L12 InNi$_{3}$
functional: HSE06
volume per atom: 12.9 Å³/atom

TaAu$_{3}$Se$_{2}$Te$_{2}$ [Cmm2]
functional: PET-MAD-S 1.6 (machine-learned potential)
volume per atom: 28.7 Å³/atom

AlMo$_{3}$ [Immm]
functional: r2SCAN
volume per atom: 15.4 Å³/atom

Zn2TiO4 [P-3m1]
functional: HSE06
softest optical mode frequency at q = 0 (negative if unstable): -69.07 1/cm

Al$_{3}$Cu$_{2}$ [P$\bar{3}$m1], +1% strain applied along the [11$\bar{2}$0] axis
functional: TM
volume per atom: 14.4 Å³/atom

BaAsH [R3m]
functional: LDA
ΔE$_{f}$: -0.78 eV/atom

YLaLiC$_{3}$O$_{9}$F [P3m1]
functional: SevenNet-l3i5 (machine-learned potential)
isotropic shear modulus μ (Hill approximation): 34.83 GPa
Hill-averaged Young's modulus: 92.78 GPa
highest Gamma-point phonon wavenumber of the calculated cell: 1465 1/cm
Poisson's ratio from the Hill-averaged bulk and shear moduli: 0.332
longitudinal wave velocity of the polycrystalline aggregate: 5.937 km/s
S-wave velocity of the polycrystalline material: 2.978 km/s

ordered Cs$_{2}$CaTe$_{0.5}$S$_{1.5}$ [Cm]
functional: PBEsol
ΔE$_{f}$: -1.42 eV/atom

Cu$_{3}$AgRh$_{2}$ [P4/mmm]
functional: HSE06
remark: doubtful; without LO-TO splitting
maximum zone-center phonon frequency (no LO-TO splitting): 228 1/cm

Bi$_{3}$In$_{3}$S$_{2}$Se$_{2}$Te$_{5}$ [Cm]
functional: r2SCAN+D3(BJ)
directionally averaged hole effective mass (harmonic mean): 0.511 mₑ
mixing energy relative to Bi$_{6}$S$_{2}$Se$_{2}$Te$_{5}$ and In$_{6}$S$_{2}$Se$_{2}$Te$_{5}$ in the C2/m structure: 11.57 meV per atom

ZrSiO$_{4}$ [P4/nbm]
functional: PBEsol
theoretical bandgap: 3.44 eV
measured: ZrSiO4 (I41/amd): band gap 7.1 eV (estimate from synchrotron-excited luminescence spectra)

TiSi$_{3}$C$_{4}$ [P3m1], +2.4% strain applied along the [1$\bar{1}$00] axis
functional: PBEsol on HSE06 bands+SOC
hole mobility at 300 K averaged over x, y and z: 175.6 cm² V⁻¹ s⁻¹
hole mobility along the stress direction at 300 K: 81.51 cm² V⁻¹ s⁻¹
300 K mobility of holes averaged over directions perpendicular to the stress: 222.6 cm² V⁻¹ s⁻¹

Mg$_{2}$Si [Fm$\bar{3}$m], +2.4% strain applied along the [001] axis
functional: PET-OMAD-S (machine-learned potential)
volume per atom: 21.4 Å³/atom
measured: unstrained Mg2Si (Fm-3m): volume 21.34 Å³/atom (diffraction)

SnPb$_{2}$CaTe$_{4}$ [P4/mmm], (001) plane strained biaxially by +2.4%, remaining dimensions unchanged
functional: LDA+SOC
remark: doubtful: the gap is so narrow that the bands may be crossed or inverted
theoretical minimum direct energy gap: 0.205 eV

ordered Cs$_{0.5}$Rb$_{1.5}$KAs [P3m1], +1% strain applied along the [0001] axis
functional: rev-vdW-DF2
theoretical bandgap: 0.00 eV

Mo2RhS2Se4 [P3m1]
functional: r2SCAN+rVV10
volume per atom: 20.5 Å³/atom

W$_{3}$P$_{2}$N [R32]
functional: LDA
theoretical bandgap: 0.00 eV

Bi$_{2}$S$_{3}$ [R$\bar{3}$c], -0.8% strain applied along the [0001] axis
functional: PBEsol
remark: without LO-TO splitting
maximum zone-center phonon frequency (no LO-TO splitting): 284 1/cm

In$_{2}$Rb$_{2}$As$_{2}$O [C2/m]
functional: PBEsol
remark: doubtful
total (electronic + ionic) dielectric constant: 14.4

CdGa2SiO6 [R3]
functional: MACE-MPA-0 (machine-learned potential)
incompressibility: 178 GPa

NiGe [Pmmn]
functional: PBEsol
softest optical mode frequency at q = 0 (negative if unstable): 124.0 1/cm

PdPtAgGa [I4/mmm]
functional: SevenNet-0 (machine-learned potential)
softest optical mode frequency at q = 0 (negative if unstable): 71.97 1/cm

ZrAl$_{2}$O$_{5}$ [Cmcm], under biaxial strain of +0.5% in the (001) plane
functional: r2SCAN
remark: without LO-TO splitting
maximum zone-center phonon frequency (no LO-TO splitting): 853 1/cm

LaKSe$_{2}$ [P6$_{3}$/mmc]
functional: r2SCAN+D3(BJ)-ATM
remark: without LO-TO splitting
maximum zone-center phonon frequency (no LO-TO splitting): 196 1/cm